potassium orthostannate (K₄SnO₄) (#2) by PBEsol → lattice constant a 6.487 Å, lattice constant b 6.489 Å, c-axis length 9.749 Å, mass density 3.140 g/cm3, nearest-neighbor distance averaged over all atoms 2.282 Å, minimum first-shell distance around Sn 1.971 Å; vs measured: density 3.12 g/cm³
ordered Ba₀.₅Sr₀.₅Hf₀.₅Ti₀.₅O₃ (#131) by PBEsol → lattice constant a 5.689 Å, c-axis length 8.111 Å, mass density 6.924 g/cm3, nearest-neighbor distance averaged over all atoms 2.154 Å
PtBi₂Ni₃O₈ (#2) by PBE+U → lattice constant a 5.860 Å, lattice constant b 6.170 Å, c-axis length 6.266 Å
InNi₂Sb (#51), +1% uniaxial strain along [001] by PBE → lattice constant a 5.098 Å, lattice constant b 3.987 Å, c-axis length 6.956 Å, mass density 8.315 g/cm3, nearest-neighbor distance averaged over all atoms 2.586 Å, minimum first-shell distance around Ni 2.549 Å
AgTe2Se (I4/mmm) by r2SCAN → lattice constant a 5.809 Å, c-axis length 6.138 Å, mass density 7.088 g/cm3, nearest-neighbor distance averaged over all atoms 2.905 Å, minimum first-shell distance around Te 2.905 Å, maximum first-shell bond length around tellurium 3.069 Å
EuPd2Ag3 (P6322) by PBE+U → lattice constant a 5.184 Å, c-axis length 9.977 Å
aluminium arsenate (AlAsO₄) (#82), +1.6% biaxial strain in the (001) plane by PBEsol → lattice constant a 5.204 Å, c-axis length 7.478 Å, mass density 2.721 g/cm3, nearest-neighbor distance averaged over all atoms 1.706 Å, minimum first-shell distance around O 1.696 Å, maximum first-shell bond length around oxygen 1.757 Å; vs measured: unstrained AlAsO4 (P3121): density 3.25 g/cm³
MgNaHCl₂ (#10) by PBEsol → lattice constant a 3.639 Å, lattice constant b 3.552 Å, c-axis length 6.944 Å, mass density 2.206 g/cm3, nearest-neighbor distance averaged over all atoms 2.353 Å, conventional-cell β 90.56 °
GdH₃O₃ (#176), +0.5% biaxial strain in the (0001) plane by PBE → lattice constant a 6.447 Å, c-axis length 3.609 Å, mass density 5.324 g/cm3, nearest-neighbor distance averaged over all atoms 1.187 Å, minimum first-shell distance around Gd 2.463 Å, maximum first-shell bond length around gadolinium 2.814 Å; vs measured: unstrained GdH3O3 (P63/m): density 5.56 g/cm³; unstrained GdH3O3 (hexagonal, P63/m): a = 6.3, c = 3.61 Å
LaNdBi2 (R-3m) by PBE → lattice constant a 4.662 Å, c-axis length 23.09 Å, mass density 8.037 g/cm3, nearest-neighbor distance averaged over all atoms 3.301 Å, minimum first-shell distance around La 3.325 Å, maximum first-shell bond length around lanthanum 3.325 Å
ordered Ga₀.₇₅Al₀.₂₅P₀.₇₅As₀.₂₅ (#8), +1.5% biaxial strain in the (010) plane by PBEsol → lattice constant a 13.09 Å, lattice constant b 3.857 Å, c-axis length 6.838 Å, mass density 3.947 g/cm3, nearest-neighbor distance averaged over all atoms 2.383 Å, minimum first-shell distance around Al 2.383 Å
Na₂HCl (#166), +0.5% biaxial strain in the (10-10) plane by PBE → lattice constant a 3.769 Å, c-axis length 18.60 Å, mass density 1.787 g/cm3, nearest-neighbor distance averaged over all atoms 2.614 Å, minimum first-shell distance around Na 2.560 Å, maximum first-shell bond length around sodium 2.781 Å
NiPdGe₂ (#31) by PBEsol → lattice constant a 3.518 Å, lattice constant b 5.537 Å, c-axis length 5.979 Å, mass density 8.850 g/cm3, nearest-neighbor distance averaged over all atoms 2.406 Å, minimum first-shell distance around Ge 2.398 Å
hexagonal InNi₂ (#194), at 4 GPa by PBE → lattice constant a 4.274 Å, c-axis length 5.196 Å, mass density 9.383 g/cm3, nearest-neighbor distance averaged over all atoms 2.511 Å, minimum first-shell distance around In 2.467 Å, maximum first-shell bond length around indium 2.788 Å; vs measured: InNi2 (β, NiAs type, P63/mmc) at ambient pressure: a = 4.17, c = 5.12 Å
Sn₂ZnNa₆ (#12), +1.2% biaxial strain in the (010) plane by PBEsol → lattice constant a 10.11 Å, lattice constant b 5.408 Å, c-axis length 9.350 Å, mass density 2.894 g/cm3, nearest-neighbor distance averaged over all atoms 2.985 Å, minimum first-shell distance around Zn 2.570 Å; vs measured: Sn2ZnNa6 (C2/m): a = 10.077, b = 5.473, c = 9.316 Å (single crystal, 293 K, single-crystal X-ray diffraction, on the paper's own axes)
ordered Hf₀.₅Zr₀.₅NbO₄ (#25), -1% biaxial strain in the (001) plane by PBEsol → lattice constant a 3.517 Å, lattice constant b 7.012 Å, c-axis length 5.096 Å, mass density 7.710 g/cm3, nearest-neighbor distance averaged over all atoms 2.037 Å, minimum first-shell distance around Nb 2.005 Å
Bi₃Sb₅ (#160) by PBE → lattice constant a 8.898 Å, c-axis length 11.84 Å, mass density 7.584 g/cm3, nearest-neighbor distance averaged over all atoms 2.979 Å
CrVTi₄C₄ (#12), -3.6% biaxial strain in the (001) plane by LDA → lattice constant a 14.34 Å, lattice constant b 2.858 Å, c-axis length 4.942 Å, mass density 5.654 g/cm3, nearest-neighbor distance averaged over all atoms 2.018 Å, minimum first-shell distance around C 2.016 Å
Ti₈C₅ (#166) by r2SCAN → lattice constant a 6.128 Å, c-axis length 14.86 Å, mass density 4.566 g/cm3, nearest-neighbor distance averaged over all atoms 2.114 Å, minimum first-shell distance around C 2.104 Å, maximum first-shell bond length around carbon 2.164 Å; vs measured: a = 6.115, c = 14.9 Å (trigonal ordered)
BiFeO3 (R3m), at 12 GPa by PBEsol → lattice constant a 5.289 Å, c-axis length 6.592 Å, mass density 9.760 g/cm3, nearest-neighbor distance averaged over all atoms 1.956 Å, minimum first-shell distance around Bi 2.315 Å, maximum first-shell bond length around bismuth 2.315 Å; vs measured: BiFeO3 (phase not stated) at ambient pressure: density 8.38 g/cm³ (ceramic, X-ray density, nominal composition, minor impurity phases present, X-ray diffraction)
Pb₂Pd (#140), +0.5% biaxial strain in the (001) plane by r2SCAN → lattice constant a 6.979 Å, c-axis length 5.869 Å, mass density 12.10 g/cm3, nearest-neighbor distance averaged over all atoms 2.976 Å, minimum first-shell distance around Pd 2.934 Å, maximum first-shell bond length around palladium 2.996 Å; vs measured: unstrained Pb2Pd (CuAl2 type, I4/mcm): a = 6.849, c = 5.833 Å (X-ray diffraction)
Ba2PbSnO6 (P4/mmm) by PBEsol → lattice constant a 5.959 Å, c-axis length 4.213 Å, mass density 7.732 g/cm3, nearest-neighbor distance averaged over all atoms 2.255 Å, minimum first-shell distance around O 2.055 Å, maximum first-shell bond length around oxygen 2.158 Å
AgTi₂ (#139), at 3 GPa by PBEsol → lattice constant a 2.864 Å, c-axis length 11.83 Å, mass density 6.971 g/cm3, nearest-neighbor distance averaged over all atoms 2.787 Å, minimum first-shell distance around Ti 2.749 Å, maximum first-shell bond length around titanium 2.865 Å; vs measured: AgTi2 (MoSi2 type (C11b), I4/mmm) at ambient pressure: a = 2.95 Å
FePtNi (P3m1) by PBEsol → lattice constant a 2.640 Å, c-axis length 6.247 Å, mass density 13.63 g/cm3, nearest-neighbor distance averaged over all atoms 2.510 Å, minimum first-shell distance around Pt 2.639 Å, maximum first-shell bond length around platinum 2.660 Å